DFT results

Within GGA-PBEsol, As3Cd2SbSn2 (C2, No. 5) is found to have an average volume per atom of 29.4 Å³ per atom. Within rVV10, S6SnTi2 (C2/m, No. 12) (remark: without LO-TO splitting) is found to have a highest phonon wavenumber at q = 0 (without LO–TO splitting) of 365 cm-1. Within r2SCAN+D3(BJ), LaCu2BiO2Se2 (P4mm) (remark: doubtful) is found to have an average ε∞ of 9.946 and a static refractive index n(0) averaged over directions of 3.154. AlBN2 (Pmn21) (-1.5% biaxial strain in the (001) plane) was studied in GGA-PBEsol, where its calculated energy gap equals 4.02 eV. Within PET-OMat-S (machine-learned potential), BeCdHgSe3 (P3m1, No. 156) is found to have a bulk modulus K of 49 GPa. AlN (Fm-3m, No. 225) was studied in r²SCAN, where its ε(0) equals 17.9. Measurements on AlN (P63mc) find a static permittivity of 8.7 (ceramic, 298 K, at 1 kHz). Within PET-OMat-S (machine-learned potential), CuZn2 (P4/nmm, No. 129) (-3.6% (001) biaxial strain, out-of-plane dimension fixed) is found to have a lowest optical phonon frequency at Γ (imaginary shown as negative) of 77.68 cm-1. CSc6Sn2 (Fm-3m, No. 225) was studied in r²SCAN, where its total EPC strength λ equals 0.409 and its 300 K electron mean free path equals 3.052 nm. Within HSE06, Ge2MgPb2S5 (R3m, No. 160) is found to have a calculated Eg^dir of 0.928 eV and a hole eff. mass (directional harmonic avg.) of 0.188 m₀. Within HSE06, RuCu4Al5 (P4/m) is found to have an average volume per atom of 13.1 Å³ per atom. AlKTe2 (I4/mcm, No. 140) was studied in r²SCAN, where its calculated energy gap equals 2.16 eV. Within optB88-vdW, Rh2O3(II)-type In2O3 (under biaxial strain of -3% in the (010) plane) is found to have a calculated energy gap of 1.14 eV. Measurements on unstrained In2O3 (Ia-3) find a band gap of 2.7 eV. Cu7AgO4 (C2/m) was studied in r²SCAN, where its avg. distance from Cu to its 2 NNs equals 1.851 Å and its avg. distance from Ag to its 2 NNs equals 2.161 Å. Within rVV10, SiBiTe3 (P-31m) is found to have a bulk modulus K of 25 GPa. Within HSE06, Cs2F4Nb (I4/mmm, No. 139) is found to have an electronic density of states near the Fermi level (within about 0.2 eV) of 0.671 states/eV per atom. Pb3Ge11 (R3m) was studied in r²SCAN (remark: metallic, and in good metals electrons carry most of the heat; the lattice part leaves out scattering by electrons, so may be too high), where its lowest optical phonon frequency at Γ (imaginary shown as negative) equals 23.45 cm-1, its orientation-averaged phonon thermal conductivity at 300 K equals 9.605 W m-1 K-1, its κph(300 K) perpendicular to the c axis equals 11.86 W m-1 K-1 and its directionally averaged lattice thermal conductivity at 300 K without isotope scattering equals 10.20 W m-1 K-1. Within r²SCAN, AgBiSTe (R3m) is found to have an ε(0) of 97.7. Nb4Ti (R-3m, No. 166) was studied in GGA-PBEsol, where its electronic density of states near the Fermi level (within about 0.2 eV) equals 1.511 states/eV per atom. Within AK13, Mg3HgZn2Te6 (P3m1) is found to have an effective mass of electrons of 0.23 m₀. Within GGA-PBEsol, Cd3SSeTe3Zn2 (Cm, No. 8) is found to have a formation energy per atom of -0.46 eV/atom. CGa2 (P-3m1, No. 164) was studied in RPA@r2SCAN, where its formation energy per atom equals 0.52 eV/atom. Within LDA, FrInO2 (I-42d) (+2% uniaxial strain along [100]) is found to have a calculated Eg^dir of 1.544 eV. CN2Nb2Ti (Amm2, No. 38) was studied in HSE12s+SOC, where its calculated energy gap equals 0.00 eV. Within LDA, epsilon-InSe (P-6m2, No. 187) (+2.4% [0001] uniaxial strain, lateral dimensions fixed) (remark: without LO-TO splitting) is found to have a highest phonon wavenumber at q = 0 (without LO–TO splitting) of 230 cm-1. In the lab, unstrained InSe (P-6m2) shows a highest zone-centre phonon of 226 cm⁻¹ (Raman scattering). ScCuS2 (P3m1) was studied in HISS+SOC, where its lowest optical phonon frequency at Γ (imaginary shown as negative) equals 91.43 cm-1. Cu3Sc3Se8Si (P-4, No. 81) (under biaxial strain of -3.6% in the (001) plane) was studied in HSE06, where its calculated Eg^dir equals 2.543 eV, its E_strained − E_unstrained equals 6.287 meV/atom and its half-trace of the in-plane stress tensor (compression negative) equals -1.149 GPa. Hg4Po2SSe (I-4, No. 82) was studied in LAK, where its formation energy per atom equals 0.00 eV/atom. K2S4SnTh (P2/m, No. 10) was studied in rev-vdW-DF2, where its calculated energy gap equals 1.39 eV. Si2ZrTiO8 (Imm2) was studied in GGA-PBEsol, where its average volume per atom equals 9.7 Å³ per atom. Within r²SCAN, AgAu2Zn (P4/mmm, No. 123) is found to have an electronic density of states near the Fermi level (within about 0.2 eV) of 0.264 states/eV per atom. F6HfZn (R-3, No. 148) was studied in optB88-vdW, where its effective mass of electrons equals 0.60 m₀. Ga2H6Ra (R3m, No. 160) was studied in RS-DDH+SOC, where its calculated Eg^dir equals 4.232 eV.